DFT results

Formula	Method	Theoretical band-gap energy [eV]	observed
rocksalt indium monotelluride	PBEsol+SOC	0.0	InTe (I4/mcm): band gap = 0.22 eV (polycrystal, optical absorption)